Calculated properties

ionizing collision of an electron with a free GeHI₂ molecule producing GeHI + I⁺ + 2e by B2GP-PLYP-D3(BJ)//ωB97X-D3(BJ) (remark: not checked against measurements) -> 0 K thermochemical threshold energy 11.75 eV
amorphous SiBCN with 8% H (modelled as Si28B24N54C8H10), reaction B-C + H2O → B-OH + H-C of one molecule with one B-C bond, at one 1.64 Å bond picked for a low transition state and for a low product, with the attacked B bonded to 1 N and 2 C, and the leaving C to 2 B and 2 Si at angles of 91°, 117° and 121° to the bond, before the molecule comes by r2SCAN+rVV10 (remark: the glass is a bond-switching model) -> net Bader charge of the boron atom under attack 1.93 e, Bader charge on the leaving C atom -2.56 e
cubic ScN by rev-vdW-DF2 -> volume per atom 11.3 Å³/atom [expt.: volume = 11.39 Å³/atom (diffraction)]
a free-standing (011) film of 8 cation layers cut from polar orthorhombic (Pca21) ZrO2, polar axis c, 1×2 cell, with 3 × (OH⁻ added on the positive face and H⁺ added on the negative face) per 76 Å² cell by r2SCAN+rVV10 (remark: not checked against measurements; it may have no barrier to the lower form; only metastable) -> interplanar spacing of cation planes 1 and 2, indexed from the surface the polarization points toward 1.530 Å, interplanar spacing of cation planes 2 and 3, indexed from the surface the polarization points toward 1.907 Å, interplanar spacing of cation planes 3 and 4, indexed from the surface the polarization points toward 1.729 Å, interplanar spacing of cation planes 4 and 5, indexed from the surface the polarization points toward 1.768 Å, interplanar spacing of cation planes 5 and 6, indexed from the surface the polarization points toward 1.774 Å, interplanar spacing of cation planes 6 and 7, indexed from the surface the polarization points toward 1.834 Å
β-Si3N4(0001) with 6.0 OH and 6.0 NH per nm², ordered monolayer of the aminosilane C22H49NSi (O-H* + R-SiMe2(NMe2) → O-SiMe2R* + HNMe2, R = octadecyl), 2 molecules per nm², 1 per cell by BEEF-vdW on rev-vdW-DF2 geometries (remark: this kind of calculation missed its lab check; such changes were mostly too negative) -> work function change upon coating (vacuum level shift, no band bending) -1.05 eV
layered hexagonal (held flat) ZnO with uncompensated vacancies on 2.08% of the O sites, stress-free, Zn48O47 cell by HSE06 on r2SCAN+rVV10 geometries (remark: not checked against measurements) -> relative energy (wurtzite phase = 0) 131.9 meV per formula unit
elementary reaction SiH₃Cl* → SiH₃* + Cl* on Si-terminated MoSi₂(112) (tetragonal phase) at a preadsorbed Si coverage of 16.9 nm⁻², lateral cell area: 1.24 nm² by harmonic transition-state theory on rev-vdW-DF2 (remark: this method missed its lab check on clean surfaces' barriers; the layer has a lower arrangement that the search missed; the surface itself rearranges; counts from the reactant's rearranged layer) -> log10 of the probability of reaction per surface impingement from the gas at 300 °C -5.6
AuCu3-type ScPd₃ by DFT-PBEsol (remark: not checked against measurements) -> λ_e-ph 0.245, transport e-ph coupling strength λ_tr 0.263, ω_log 13.8 meV